Calculated properties

Formula & Space group & Case & measured & Theory & Remark & Result \\
\hline
Ga3Al3NAs5 & Pm & +1.2% uniaxial strain along [001] & - & DFT-PBEsol & - & cell length a 5.350 Å; length of lattice vector b 3.850 Å; lattice parameter c 11.87 Å; density 4.611 g cm⁻³; mean nearest-neighbour distance 2.275 Å; shortest Al–neighbor distance in the first coordination shell 1.925 Å \\
monoclinic GeSi$_{2}$N$_{4}$ & Pm & -0.8% [001] uniaxial strain & - & SevenNet-0+D3(BJ) (machine-learned potential) & - & energy relative to the unstrained structure 0.545 meV atom⁻¹; uniaxial stress (tension positive) -1.965 GPa \\
orthorhombic HTiS$_{2}$ & Cmcm & - & - & PET-OMat-S (machine-learned potential) & - & compression modulus 72 GPa \\
orthorhombic BaPd$_{2}$SbBi & Pmm2 & (001)-plane biaxial strain: +2.4%, cell clamped out of plane & - & SevenNet-0 (machine-learned potential) & - & energy relative to the unstrained structure 13.24 meV atom⁻¹; ⟨σ$_{∥}$⟩ (tension positive) 3.286 GPa \\
WSeO6 & Pmma & on the lattice of WMoO6 & - & DFT-PBE & - & theoretical energy gap 0.00 eV \\
KCaCl3 & Pm-3m & - & KCaCl3 (chlorocalcite (orthorhombic), Pnma): density 2.16 g/cm³ & DFT-PBE & - & density 1.956 g cm⁻³; mean nearest-neighbour distance 2.924 Å; cell length a 5.400 Å; mean bond length between the Ca site and its 6 nearest neighbours 2.700 Å \\
AlIn & Fd-3m & - & - & WC & - & density of states within about 0.4 eV of the Fermi energy 0.449 states/eV per atom \\
orthorhombic Pb$_{2}$ZrTiO$_{6}$ & Pmm2 & +4.5% equibiaxial strain in (001) & - & DFT (LDA) & doubtful: the cells may differ in a second way, such as a distortion that only some of them made, so their differences needn't come from the stated change & hole effective mass (harmonic mean over directions) 0.517 m_0 \\
WCl6 & Im-3m & - & WCl6 (hexagonal): density 3.52 g/cm³ (given as specific gravity) & r2SCAN+rVV10 & - & cell length a 7.803 Å; density 2.772 g cm⁻³; mean nearest-neighbour distance 2.289 Å; shortest W–neighbor distance in the first coordination shell 2.289 Å; longest W–neighbour distance in the first coordination sphere 2.289 Å \\
tetragonal Bi$_{2}$CdO$_{4}$ & I4/mmm & 4 GPa & - & DFT-PBEsol & - & cell length a 4.167 Å; lattice parameter c 11.65 Å; density 9.755 g cm⁻³; mean nearest-neighbour distance 2.258 Å \\
tetragonal BaSrTi$_{2}$O$_{6}$ & P4/mmm & - & - & DFT-PBE & doubtful & hole effective mass (harmonic mean over directions) 1.166 m_0 \\
orthorhombic Sr$_{2}$CuO$_{3}$ & Immm & - & a = 3.496 Å (X-ray powder diffraction, on the paper's own axes) & DFT (r2SCAN) & - & cell length a 3.515 Å; length of lattice vector b 3.932 Å; lattice parameter c 12.63 Å; density 5.455 g cm⁻³; mean nearest-neighbour distance 2.140 Å; shortest Cu–neighbor distance in the first coordination shell 1.948 Å \\
monoclinic MgCd$_{2}$ZnTe$_{4}$ & Cm & - & - & GLLB-SC & - & theoretical E$_{g}$ (direct) 1.892 eV \\
cubic perovskite SrZrO$_{3}$ & - & - & - & PBE0@PBE & - & theoretical energy gap 5.88 eV \\
hexagonal BN & P$\bar{6}$m2 & - & BN (F-43m): volume 5.91 Å³/atom (diffraction) & rev-vdW-DF2 & - & V/N 8.8 Å³ per atom \\
Ta$_{3}$AlC$_{2}$ MAX phase & - & -2.4% equibiaxial strain in (10$\bar{1}$0) & unstrained Ta3AlC2 (P63/mmc): volume 13.32 Å³/atom (293 K, diffraction) & PET-OMat-S (machine-learned potential) & - & V/N 13.0 Å³ per atom \\
orthorhombic RuSbAs & Pmn2$_{1}$ & -1% equibiaxial strain in (010) & unstrained RuSbAs (loellingite, Pnnm): density 8.45 g/cm³ (298 K) & DFT-PBE & - & cell length a 3.092 Å; length of lattice vector b 6.527 Å; lattice parameter c 5.693 Å; density 8.605 g cm⁻³; mean nearest-neighbour distance 2.531 Å; shortest As–neighbor distance in the first coordination shell 2.472 Å \\
orthorhombic Ti$_{2}$CuAl & Pmmm & - & - & MACE-MPA-0 (machine-learned potential) & - & G$_{H}$ 48.46 GPa; modulus of elasticity (Hill average) 127.6 GPa; Voigt-Reuss-Hill Poisson ratio ν$_{VRH}$ 0.316; longitudinal sound velocity v$_{l}$ (polycrystalline) 5.961 km s⁻¹; transverse wave speed c$_{T}$ in a polycrystalline solid 3.091 km s⁻¹; θ$_{D}$^el 415.4 K \\
tetragonal ordered AlP$_{0.8}$As$_{0.2}$ & I$\bar{4}$ & - & - & DFT (r2SCAN) & - & theoretical energy gap 1.89 eV \\
hexagonal ordered Hg$_{0.5}$Zn$_{0.5}$S & P6$_{3}$mc & - & - & DFT-PBE & - & theoretical E$_{g}$ (direct) 0.466 eV \\
zinc blende GaSb & - & +1% [111] uniaxial strain & GaSb (F-43m): highest zone-centre phonon 226 cm⁻¹ (by Raman scattering, on a bulk sample) & DFT-PBE & without LO-TO splitting & ω$_{max}$(Γ) 211 cm⁻¹ \\
half-Heusler TiPtGe & F-43m & - & - & PET-OMat-S+D3(BJ) (machine-learned potential) & - & compression modulus 160 GPa \\
B3 AlSb & - & - & static permittivity 11.21 (300 K, from infrared measurement) & DFT (r2SCAN) & - & static dielectric constant 11.5 \\
Ta & Fm-3m & - & - & DFT-PBE & - & density of states within about 0.2 eV of the Fermi energy 1.196 states/eV per atom; Fermi velocity averaged over the Fermi surface 5.633 10⁵ m/s \\